{"formula": "CrAu2Pd", "sg": "P4/mmm", "xc": "LDA+SOC", "density of states within about 0.2 eV of the Fermi level [states/eV per atom]": 0.722, "largest spin moment on one atom [μB]": 3.408, "largest orbital moment on one atom, in size [μB]": 0.023}
{"formula": "Hf3N", "sg": "R-3c", "xc": "vdW-DF3-opt2", "formation energy [eV/atom]": -1.05}
{"formula": "TiPdAl", "sg": "P6_3/mmc", "xc": "PBEsol", "volume [Å³/atom]": 14.9}
{"formula": "LuAgOS", "sg": "Cmme", "xc": "PBEsol", "mean electron effective mass [m_e]": 0.71}
{"formula": "K2PtS2", "sg": "Immm", "xc": "OFR2", "volume [Å³/atom]": 23.5, "lab value": "volume = 23.82 Å³/atom (diffraction)"}
{"formula": "SrAl5", "sg": "F-43m", "xc": "LDA", "theoretical band gap [eV]": 0.00}
{"formula": "Cu2CaGeTe4", "sg": "I-42m", "case": "biaxially strained by -0.8% in the (100) plane", "xc": "PET-OMat-S+D3(BJ) (machine-learned potential)", "remark": "without LO-TO splitting", "highest zone-center phonon frequency [cm-1]": 234}
{"formula": "Cs2LiBiBr6", "sg": "Fm-3m", "xc": "WC", "theoretical band gap [eV]": 2.78}
{"formula": "AgF2", "sg": "P2_1/c", "case": "biaxially strained by +0.5% in the (001) plane", "xc": "TASK", "density of states within about 0.2 eV of the Fermi level [states/eV per atom]": 0.408}
{"formula": "ScInC", "sg": "R-3m", "case": "at the lattice parameters of ScInO", "xc": "HISS", "theoretical band gap [eV]": 0.00}
{"formula": "CdRhNiIn", "sg": "F-43m", "xc": "PBEsol", "volume [Å³/atom]": 15.4}
{"formula": "SeO2", "sg": "C2/c", "xc": "rev-vdW-DF2", "theoretical smallest direct gap [eV]": 3.152}